Calculated properties

Ag2I3 in R-3c, external pressure of 1.5 GPa by PET-MAD-S 1.6 (machine-learned potential) -> average volume per atom 31 Å^3/atom
Cd2MgSe3 in I-4m2 by PET-OMAD-S (machine-learned potential) -> average volume per atom 27 Å^3/atom
AuCu5Sn6 in P-3m1, -0.75% uniaxial strain along [0001] by AM05 -> average volume per atom 19 Å^3/atom
TiMo3N4 in P-3m1, +2% biaxial strain in the (0001) plane by SevenNet-l3i5 (machine-learned potential) -> average volume per atom 10 Å^3/atom
ordered MgS0.875Se0.125 in P3m1 by SevenNet-l3i5 (machine-learned potential) -> average volume per atom 24 Å^3/atom
Co4NiSi10 in Immm, external pressure of 8 GPa by GGA-PBEsol -> average volume per atom 12 Å^3/atom
Ba2LaRuO6 in R-3, external pressure of 5 GPa by GGA-PBE -> average volume per atom 15 Å^3/atom; vs measured: Ba2LaRuO6 (P-1) at ambient pressure: volume 15.59 Å³/atom (diffraction)
α-Co in P6_3/mmc, (0001) biaxial strain, ε = +1.2% by MEAM (force field) -> average volume per atom 11 Å^3/atom; vs measured: unstrained Co (P63/mmc): volume 11.07 Å³/atom (diffraction)
wurtzite InN in P63mc, -1.5% uniaxial strain along [0001] by PET-MAD-S 1.6 (machine-learned potential) -> average volume per atom 15 Å^3/atom; vs measured: unstrained InN (P63mc): volume 15.39 Å³/atom (diffraction)
TiO2 in P3_221 by GGA-PBEsol -> average volume per atom 20 Å^3/atom; vs measured: TiO2 (P42/mnm): volume 10.41 Å³/atom (diffraction)
Sc5AlN6 in P31m by GGA-PBE -> average volume per atom 13 Å^3/atom
CoCO3 in R-3c, no spin by LDA -> average volume per atom 8 Å^3/atom; vs measured: CoCO3 (R-3c): volume 9.39 Å³/atom (diffraction)